First-principles data

[CAM-B3LYP] trigonal magnesium zinc sulfide (MgZn₂S₃) [P3m1]: calculated E_g^dir = 6.257 eV
[HSE06 hybrid DFT] monoclinic Cd₂K₂SSe₂ [C2/m]: calculated E_g^dir = 2.306 eV
[r2SCAN meta-GGA] 4H-germanium carbide: calculated E_g^dir = 3.468 eV
[r2SCANh] monoclinic strontium tantalum niobium fluoride (Sr₂TaNbF₁₄) [Pm], +1.5% biaxial strain in the (001) plane: calculated E_g^dir = 6.542 eV
[r2SCAN meta-GGA] MgHgSe2 [R-3m]: calculated E_g^dir = 1.688 eV
[HSE12s] orthorhombic Bi₂GeO₅ [Cmc2₁], +1.5% biaxial strain in the (100) plane, other dimensions held: calculated E_g^dir = 3.925 eV [experimental value: Bi2GeO5 (orthorhombic, Cmc21): optical gap 3.35 eV (powder, nanostructure, from absorption edge near 370 nm, nanosheet microflowers, UV-vis diffuse reflectance)]
[DSH] trigonal S (sulfur) [P3₂21], +1.5% uniaxial strain along [0001], other dimensions held: calculated E_g^dir = 4.194 eV
[HSE06 hybrid DFT] orthorhombic SiC (silicon carbide) [I2₁2₁2₁], +1% biaxial strain in the (001) plane, other dimensions held: calculated E_g^dir = 0.205 eV [experimental value: unstrained SiC (cubic, F-43m): smallest direct gap 6.0 eV (300 K)]
[B3LYP] trigonal magnesium cadmium zinc telluride (MgCd₂Zn₃Te₆) [P3m1]: calculated E_g^dir = 1.839 eV
[mTASK] orthorhombic Li₂GeO₃ (lithium metagermanate) [Cmc2₁]: calculated E_g^dir = 6.217 eV [experimental value: optical gap 6.0 eV]
[HSE06 hybrid DFT] KBrCl2 [R-3m]: calculated E_g^dir = 3.997 eV, hole effective mass (harmonic mean over directions) = 2.035 m_0, elastic tensor component C11 = 11.78 GPa, elastic tensor component C12 = 12.26 GPa, elastic tensor component C13 = 6.84 GPa, elastic tensor component C33 = 26.64 GPa
[DD-r2SCANH] rhombohedral Ga₄InAs₂P₃ [R3m]: calculated E_g^dir = 1.642 eV
[PBEsol+D3] tetragonal SnC (tin carbide) [P4₂/mnm]: calculated E_g^dir = 1.091 eV
[SOGGA11-X] monoclinic gallium aluminum sulfide (GaAlS₃) [Cc], +0.5% uniaxial strain along [001]: calculated E_g^dir = 5.272 eV
[DFT-LDA] monoclinic SiTe₂ (silicon ditelluride) [P2₁/c]: calculated E_g^dir = 1.138 eV
[HSE06 hybrid DFT] hexagonal cadmium telluride, at 8 GPa: calculated E_g^dir = 2.053 eV [experimental value: CdTe (P63mc): band gap 1.47 eV (film, UV-Vis absorption)]